{"formula": "MgCdZn8O10", "sg": "P3m1", "xc": "MS2", "direction-averaged hole mass mh (harmonic mean) [m_e]": 0.754}
{"formula": "GaSc5N6", "sg": "P-6m2", "xc": "GW (G0W0@PBE)", "theoretical energy band gap [eV]": 2.1}
{"formula": "InCu3O2", "sg": "R-3m", "case": "+3.6% biaxial strain in the (0001) plane", "xc": "PW91", "softest optical mode frequency at q = 0 (negative if unstable) [cm^-1]": 68.22}
{"formula": "W4PBr", "sg": "P4mm", "xc": "rev-vdW-DF2", "cell volume per atom [A^3/atom]": 18}
{"formula": "TaS2 (tantalum disulfide)", "sg": "R-3m", "case": "-0.5% (0001) biaxial strain", "xc": "vdW-DF-C09", "cell volume per atom [A^3/atom]": 18, "measured": "unstrained TaS2 (Fmm2): volume = 35.06 Å³/atom (diffraction)"}
{"formula": "GeSiN2O", "sg": "Cm", "case": "-0.5% (001) biaxial strain", "xc": "PBEsol", "cell volume per atom [A^3/atom]": 13}
{"formula": "CrMnS2", "sg": "Imm2", "xc": "MACE-MPA-0 (machine-learned potential)", "cell volume per atom [A^3/atom]": 16}
{"formula": "TiSiO4", "sg": "P-6m2", "case": "+1% uniaxial strain along [1-100]", "xc": "PET-OMAD-S (machine-learned potential)", "cell volume per atom [A^3/atom]": 21}
{"formula": "Ga2AsSb", "sg": "P3m1", "xc": "PBEsol", "softest optical mode frequency at q = 0 (negative if unstable) [cm^-1]": 40.76}
{"formula": "MoPtS3Se", "sg": "Pm", "xc": "r²SCAN", "mean density of states in a window of roughly ±0.2 eV centred on EF [states/eV per atom]": 0.191, "maximum local spin moment [μ_B]": 0.051}
{"formula": "YLuSi2O7", "sg": "C2", "xc": "HSE03", "theoretical minimum direct energy gap [eV]": 6.306}
{"formula": "Sn2Si4C5Ge", "sg": "P3m1", "case": "+3% (0001) biaxial strain", "xc": "optB88-vdW", "theoretical energy band gap [eV]": 0.0}
{"formula": "wurtzite zinc sulfide", "sg": "P63mc", "xc": "Stillinger-Weber (force field)", "C44 [GPa]": 20.40, "Poisson's ratio (Voigt–Reuss–Hill average)": 0.372, "polycrystalline longitudinal elastic wave velocity vl [km s⁻¹]": 5.163, "transverse sound velocity vt of the polycrystalline aggregate [km s⁻¹]": 2.330, "θD^el [K]": 289.4, "measured": "C44 = 28 GPa (single crystal, ultrasonic), Poisson's ratio = 0.31 (single crystal); ZnS (F-43m): transverse speed of sound = 2.776 km/s (295 K, Voigt-Reuss-Hill average of measured elastic constants); ZnS (phase not stated): Debye temperature = 325 K (high-temperature limit); ZnS (sphalerite, F-43m): longitudinal speed of sound = 5.38 km/s"}
{"formula": "Cd2CuTi", "sg": "P4/mmm", "case": "at 16 GPa", "xc": "PET-OMat-S (machine-learned potential)", "cell volume per atom [A^3/atom]": 16}
{"formula": "FeCo9", "sg": "P-6m2", "case": "at 4.5 GPa", "xc": "PBE", "ΔV/V0 [%]": -2.087}
{"formula": "HfTiSnSiO8", "sg": "I-4m2", "case": "at 16 GPa", "xc": "PBEsol", "ΔV/V0 [%]": -6.335}
{"formula": "KNiPS4", "sg": "P42/mnm", "case": "+1% (001) biaxial strain", "xc": "PBEsol", "theoretical energy band gap [eV]": 0.9}
{"formula": "PtPdSi", "sg": "Pm", "xc": "MACE-MPA-0 (machine-learned potential)", "cell volume per atom [A^3/atom]": 15}
{"formula": "LiBiZr2O6", "sg": "P4/mmm", "xc": "r²SCAN", "cell volume per atom [A^3/atom]": 14}
{"formula": "ScAl3N4", "sg": "P3m1", "case": "at 8 GPa", "xc": "LDA", "ε∞ (isotropic average)": 5.274, "mean long-wavelength refractive index": 2.296, "birefringence Δn (ne − no)": -0.011}
{"formula": "Ag2In3", "sg": "C2/m", "case": "at 2 GPa", "xc": "PBEsol", "D_calc [g cm⁻³]": 9.085, "ΔV/V0 [%]": -2.973}
{"formula": "Ni4GeSi3", "sg": "R3", "case": "-1.5% (11-20) biaxial strain", "xc": "PBE", "mean density of states in a window of roughly ±0.2 eV centred on EF [states/eV per atom]": 0.334}
{"formula": "CaAl2ZrO6", "sg": "R32", "xc": "rSCAN", "theoretical minimum direct energy gap [eV]": 4.241}
{"formula": "Sc2GaN3", "sg": "P-3m1", "xc": "SevenNet-l3i5 (machine-learned potential)", "polycrystalline shear modulus in the Voigt-Reuss-Hill approximation [GPa]": 78.93, "Young's modulus (Voigt–Reuss–Hill average) [GPa]": 208.1, "C11 [GPa]": 345.2, "C12 [GPa]": 136.2, "C13 [GPa]": 95.30, "C33 [GPa]": 372.2}